DFT results

Q: What does r²SCAN give for MgHfSiO<sub>5</sub> (Cc, #9) (under an applied pressure of 12 GPa)?
A: The lattice constant a is 6.667 angstrom, the lattice constant b is 8.200 angstrom, the c-axis lattice parameter is 7.049 angstrom, the density ρ is 5.797 g cm⁻³, the mean nearest-neighbour (NN) spacing is 1.737 angstrom and the shortest Mg–neighbor distance in the first coordination shell is 1.922 angstrom.

Task: estimate the r²SCAN result for Rh3AsP (I212121) (+1.6% biaxial strain in the (100) plane).
Answer: lattice constant a 4.734 angstrom, lattice constant b 4.899 angstrom, c-axis lattice parameter 12.80 angstrom, density ρ 9.276 g cm⁻³, mean nearest-neighbour (NN) spacing 2.375 angstrom and shortest P–neighbor distance in the first coordination shell 2.327 angstrom

Task: estimate the r²SCAN result for MnGaSn (I4mm) (+1% biaxial strain in the (001) plane).
Answer: lattice constant a 3.558 angstrom, c-axis lattice parameter 8.856 angstrom, density ρ 7.211 g cm⁻³, mean nearest-neighbour (NN) spacing 2.847 angstrom, shortest Ga–neighbor distance in the first coordination shell 2.846 angstrom and longest Ga–neighbour distance in the first coordination sphere 2.971 angstrom

Task: estimate the r²SCAN result for GeSi3 (Cc).
Answer: lattice constant a 9.493 angstrom, lattice constant b 6.718 angstrom, c-axis lattice parameter 6.718 angstrom, density ρ 3.437 g cm⁻³, mean nearest-neighbour (NN) spacing 2.343 angstrom and conventional unit cell angle β 135.0 degrees

Q: What does r²SCAN give for Nb2CrMn (Fm-3m)?
A: The lattice constant a is 6.135 angstrom, the density ρ is 8.423 g cm⁻³ and the mean nearest-neighbour (NN) spacing is 2.656 angstrom.

Task: estimate the r²SCAN result for GaInAsSb (P3m1, #156) (+0.75% biaxial strain parallel to (11-20)).
Answer: lattice constant a 4.346 angstrom, c-axis lattice parameter 21.42 angstrom, density ρ 5.455 g cm⁻³, mean nearest-neighbour (NN) spacing 2.611 angstrom, shortest As–neighbor distance in the first coordination shell 2.469 angstrom and longest As–neighbour distance in the first coordination sphere 2.663 angstrom

Task: estimate the r²SCAN result for PdAg<sub>5</sub> (Cmmm, #65) (+0.8% biaxial strain parallel to (100)).
Answer: lattice constant a 4.053 angstrom, lattice constant b 12.21 angstrom, c-axis lattice parameter 4.098 angstrom, density ρ 10.58 g cm⁻³, mean nearest-neighbour (NN) spacing 2.857 angstrom and shortest Pd–neighbor distance in the first coordination shell 2.860 angstrom

Task: estimate the r²SCAN result for Ti6O (Cmmm).
Answer: lattice constant a 4.455 angstrom, lattice constant b 8.170 angstrom, c-axis lattice parameter 5.745 angstrom, density ρ 4.815 g cm⁻³ and mean nearest-neighbour (NN) spacing 2.185 angstrom

Task: estimate the r2SCAN+rVV10 result for SnGe<sub>3</sub>Se<sub>3</sub>Te (Pm, #6) (-1.6% biaxial strain parallel to (001)).
Answer: lattice constant a 4.651 angstrom, lattice constant b 3.884 angstrom, c-axis lattice parameter 11.21 angstrom, density ρ 5.748 g cm⁻³, mean nearest-neighbour (NN) spacing 2.619 angstrom and shortest Ge–neighbor distance in the first coordination shell 2.544 angstrom

Task: estimate the r²SCAN result for InAlPSb (P222<sub>1</sub>, #17).
Answer: lattice constant a 6.023 angstrom, lattice constant b 6.030 angstrom, c-axis lattice parameter 6.005 angstrom, density ρ 4.486 g cm⁻³ and mean nearest-neighbour (NN) spacing 2.530 angstrom

Q: What does r²SCAN give for MgCd<sub>3</sub>Hg<sub>2</sub>Te<sub>6</sub> (P3m1, #156) (+2.4% [1-100] uniaxial strain)?
A: The lattice constant a is 4.699 angstrom, the c-axis lattice parameter is 22.61 angstrom, the density ρ is 5.974 g cm⁻³, the mean nearest-neighbour (NN) spacing is 2.836 angstrom, the shortest Hg–neighbor distance in the first coordination shell is 2.845 angstrom and the longest Hg–neighbour distance in the first coordination sphere is 2.863 angstrom.

Task: estimate the r²SCAN result for CsCu<sub>2</sub>BiCl<sub>6</sub> (R-3, #148) (under an applied pressure of 1 GPa).
Answer: lattice constant a 6.796 angstrom, c-axis lattice parameter 23.67 angstrom, density ρ 3.587 g cm⁻³, mean nearest-neighbour (NN) spacing 2.376 angstrom, shortest Cu–neighbor distance in the first coordination shell 2.209 angstrom and longest Cu–neighbour distance in the first coordination sphere 2.209 angstrom

Task: estimate the r²SCAN result for MnNi5 (P4/mmm) (remark: not the ground state).
Answer: lattice constant a 2.541 angstrom, c-axis lattice parameter 10.29 angstrom, density ρ 8.709 g cm⁻³ and mean nearest-neighbour (NN) spacing 2.467 angstrom

Task: estimate the r²SCAN result for La<sub>2</sub>PdCuZn<sub>4</sub> (Amm2, #38).
Answer: lattice constant a 7.241 angstrom, lattice constant b 4.350 angstrom, c-axis lattice parameter 9.889 angstrom, density ρ 7.561 g cm⁻³ and mean nearest-neighbour (NN) spacing 2.671 angstrom

Q: What does r²SCAN give for Sr<sub>3</sub>Sc<sub>2</sub>O<sub>6</sub> (I4/mmm, #139) (-2.4% biaxial strain parallel to (001))?
A: The lattice constant a is 3.959 angstrom, the c-axis lattice parameter is 20.43 angstrom, the density ρ is 4.654 g cm⁻³, the mean nearest-neighbour (NN) spacing is 2.131 angstrom, the shortest Sr–neighbor distance in the first coordination shell is 2.429 angstrom and the longest Sr–neighbour distance in the first coordination sphere is 2.587 angstrom.

Task: estimate the r²SCAN result for TiNbRu<sub>3</sub>Al (Amm2, #38).
Answer: lattice constant a 3.099 angstrom, lattice constant b 4.327 angstrom, c-axis lattice parameter 13.00 angstrom, density ρ 8.973 g cm⁻³ and mean nearest-neighbour (NN) spacing 2.631 angstrom

Q: What does r²SCAN give for In<sub>3</sub>GaN<sub>2</sub>As<sub>2</sub> (Cm, #8) (-1% biaxial strain parallel to (010))?
A: The lattice constant a is 12.26 angstrom, the lattice constant b is 3.877 angstrom, the c-axis lattice parameter is 6.676 angstrom, the density ρ is 6.277 g cm⁻³, the mean nearest-neighbour (NN) spacing is 2.189 angstrom and the shortest N–neighbor distance in the first coordination shell is 1.974 angstrom.

Q: What does r²SCAN give for LaPtAs (I41md)?
A: The lattice constant a is 4.242 angstrom, the c-axis lattice parameter is 15.16 angstrom, the density ρ is 9.953 g cm⁻³ and the mean nearest-neighbour (NN) spacing is 2.734 angstrom.

Task: estimate the r²SCAN result for FeSi2 (P4/mmm) (-2.4% biaxial strain in the (001) plane).
Answer: lattice constant a 2.615 angstrom, c-axis lattice parameter 5.161 angstrom, density ρ 5.269 g cm⁻³, mean nearest-neighbour (NN) spacing 2.327 angstrom, shortest Fe–neighbor distance in the first coordination shell 2.327 angstrom and longest Fe–neighbour distance in the first coordination sphere 2.327 angstrom
Experimentally, unstrained FeSi2 (ferdisilicite, tetragonal, P4/mmm) has a = 2.69, c = 5.08 Å and a density of 5.05 g/cm³ (X-ray density).

Task: estimate the HSE result for Cs<sub>2</sub>Sn<sub>2</sub>Cl<sub>5</sub>I (Amm2, #38) (+1% biaxial strain parallel to (001)).
Answer: lattice constant a 5.677 angstrom, lattice constant b 12.05 angstrom, c-axis lattice parameter 11.44 angstrom, density ρ 3.427 g cm⁻³, mean nearest-neighbour (NN) spacing 2.919 angstrom and shortest Cs–neighbor distance in the first coordination shell 3.585 angstrom

Q: What does r²SCAN give for ZrTiV10 (C2/m)?
A: The lattice constant a is 8.863 angstrom, the lattice constant b is 6.109 angstrom, the c-axis lattice parameter is 6.741 angstrom, the density ρ is 6.252 g cm⁻³, the mean nearest-neighbour (NN) spacing is 2.516 angstrom and the conventional unit cell angle β is 109.3 degrees.

Q: What does r²SCAN give for MgGeSe3 (R-3)?
A: The lattice constant a is 6.567 angstrom, the c-axis lattice parameter is 18.10 angstrom, the density ρ is 4.921 g cm⁻³, the mean nearest-neighbour (NN) spacing is 2.574 angstrom and the avg. distance from Ge to its 6 NNs is 2.568 angstrom.

Task: estimate the r2SCAN+rVV10 result for Ge<sub>2</sub>As<sub>2</sub>Te<sub>5</sub> (P-3m1, #164).
Answer: lattice constant a 4.113 angstrom, c-axis lattice parameter 16.86 angstrom, density ρ 6.273 g cm⁻³, mean nearest-neighbour (NN) spacing 2.886 angstrom, shortest Ge–neighbor distance in the first coordination shell 2.926 angstrom and longest Ge–neighbour distance in the first coordination sphere 2.959 angstrom
In experiments on it, a = 4.084, c = 17.01 Å (trigonal) and the density is 6.3 g/cm³ (trigonal, X-ray density).

Q: What does r²SCAN give for GaAl<sub>2</sub>PAs<sub>2</sub> (I-4m2, #119) (-2% [001] uniaxial strain)?
A: The lattice constant a is 3.993 angstrom, the c-axis lattice parameter is 16.44 angstrom, the density ρ is 3.858 g cm⁻³, the mean nearest-neighbour (NN) spacing is 2.412 angstrom, the shortest P–neighbor distance in the first coordination shell is 2.386 angstrom and the longest P–neighbour distance in the first coordination sphere is 2.386 angstrom.

Task: estimate the r²SCAN result for Y<sub>2</sub>RuAgC (P4/mmm, #123).
Answer: lattice constant a 4.986 angstrom, c-axis lattice parameter 3.876 angstrom, density ρ 6.871 g cm⁻³ and mean nearest-neighbour (NN) spacing 2.404 angstrom

Q: What does r²SCAN give for rock salt BaTe?
A: The lattice constant a is 7.062 angstrom, the density ρ is 4.995 g cm⁻³, the mean nearest-neighbour (NN) spacing is 3.531 angstrom and the avg. distance from Ba to its 6 NNs is 3.531 angstrom.
Experiment gives BaTe (Fm-3m) a = 6.986 Å (NaCl type) and a density of 5.13 g/cm³ (298 K).

Q: What does rVV10 give for InSbSe<sub>3</sub> (Cm, #8)?
A: The lattice constant a is 7.097 angstrom, the lattice constant b is 4.100 angstrom, the c-axis lattice parameter is 9.692 angstrom, the density ρ is 5.752 g cm⁻³, the mean nearest-neighbour (NN) spacing is 2.818 angstrom and the avg. distance from Se to its 3 NNs is 2.847 angstrom.
As measured, InSbSe3 (α, orthorhombic) has a density of 6.11 g/cm³ (calculated from lattice parameters).

Q: What does GGA-PBEsol give for Pt<sub>4</sub>Ni (C2/m, #12)?
A: The lattice constant a is 4.734 angstrom, the lattice constant b is 2.728 angstrom, the c-axis lattice parameter is 11.15 angstrom, the density ρ is 19.54 g cm⁻³, the mean nearest-neighbour (NN) spacing is 2.632 angstrom and the avg. distance from Ni to its 12 NNs is 2.650 angstrom.

Q: What does r²SCAN give for MgCu<sub>2</sub>GeSe<sub>4</sub> (I-42m, #121)?
A: The lattice constant a is 5.720 angstrom, the c-axis lattice parameter is 11.06 angstrom, the density ρ is 4.955 g cm⁻³, the mean nearest-neighbour (NN) spacing is 2.428 angstrom and the avg. distance from Se to its 4 NNs is 2.452 angstrom.

Q: What does GGA-PBEsol give for Sr<sub>4</sub>TiSnO<sub>8</sub> (C2/m, #12)?
A: The lattice constant a is 12.47 angstrom, the lattice constant b is 5.592 angstrom, the c-axis lattice parameter is 5.638 angstrom, the density ρ is 5.449 g cm⁻³, the mean nearest-neighbour (NN) spacing is 2.105 angstrom and the conventional unit cell angle β is 90.02 degrees.

Q: What does r2SCAN+D3(BJ) give for HfSSe (P3m1, #156) (-1.5% biaxial strain parallel to (0001))?
A: The lattice constant a is 3.626 angstrom, the c-axis lattice parameter is 6.076 angstrom, the density ρ is 6.949 g cm⁻³, the mean nearest-neighbour (NN) spacing is 2.565 angstrom, the shortest Se–neighbor distance in the first coordination shell is 2.650 angstrom and the longest Se–neighbour distance in the first coordination sphere is 2.650 angstrom.

Q: What does r2SCAN+D3(BJ) give for α-Bi<sub>2</sub>SeO<sub>5</sub>?
A: The lattice constant a is 11.36 angstrom, the lattice constant b is 16.27 angstrom, the c-axis lattice parameter is 5.480 angstrom, the density ρ is 7.567 g cm⁻³, the mean nearest-neighbour (NN) spacing is 1.928 angstrom and the shortest Bi–neighbor distance in the first coordination shell is 2.057 angstrom.
In experiments on Bi2SeO5 (Aem2), a = 11.425, b = 16.244, c = 5.487 Å (293 K, diffraction, on the paper's own axes).